Computed values

Formula	Symmetry	System	Functional	Remark	Volume per atom [Å³/atom]	observed
Co3 Ge3 Pd1 Si1	No. 8	-	DFT (r2SCAN)	-	13	-
alpha-N	Pa-3	-	PET-MAD-S 1.6+D3(BJ) (machine-learned potential)	-	22	-
Cs2 In1 Sb1	No. 11	-1% uniaxial deformation along [010]	DFT (PBEsol)	-	47	-
C1 O1 Te1	No. 160	-	PBEsol+D3	-	25	-
Cu1 In1 Sb1 Te4	No. 74	-	hybrid DFT (HSE06)	-	31	-
Al1 B1 Mn1	No. 65	-	hybrid DFT (HSE06)	-	11	-
Cr1 Rh3	No. 221	-	DFT (PBEsol)	-	13	-
Cu3Au-type TiPt$_{3}$	-	+1% uniaxial deformation along [001]	rMS-RPBEl	-	15	unstrained TiPt3 (Pm-3m): volume = 14.80 Å³/atom (diffraction)
Ag1 Nb1 O4 Rb2	No. 121	-	hybrid DFT (HSE06)	-	21	-
ZrGe	Pnma	-0.75% biaxial strain in the (001) plane	DFT (r2SCAN)	-	19	-
V9Nb2	C2/m	at 9 GPa	PET-MAD-S 1.6 (machine-learned potential)	-	14	-
Pt7 W1	No. 139	-	MACE-MPA-0 (machine-learned potential)	-	16	-
Bi1 F6 N1 Se2	No. 65	-	rev-vdW-DF2	doubtful: two programs disagree under rev-vdW-DF2	19	-
Hf7 N4 Ta1	No. 156	+0.8% (0001) biaxial strain	hybrid DFT (HSE06)	-	15	-
TiZn2Al5	C2/m	-2% biaxial strain in the (010) plane	hybrid DFT (HSE06)	-	16	-
C3 Ga1 Nb4	No. 194	-	DFT (PBEsol)	-	13	-
Nb2 Pd1 Te6	No. 12	-1.5% uniaxial deformation along [010]	r2SCAN+rVV10	-	27	-
Ba1 C4 Co4 Sr1	No. 97	-	hybrid DFT (HSE06)	-	17	-
C4H6S2	Fdd2	-	r2SCAN+D3(BJ)	-	12	-
zircon-type ZrSiO$_{4}$	-	+1% (110) biaxial strain	hybrid DFT (HSE06)	-	11	unstrained ZrSiO4 (I41/amd): volume = 10.90 Å³/atom (diffraction)
Al1 Ca2 Nb1 O6	No. 225	-	DFT-LDA	-	11	-
C2 Ga1 Pb1 Sc4	No. 187	-	hybrid DFT (HSE06)	-	18	-
Hf3ZrPd4Ge4	Pm	-0.5% biaxial strain in the (001) plane	hybrid DFT (HSE06)	-	17	-
Be1 Bi1 Na1	No. 129	-	DFT (r2SCAN)	-	23	-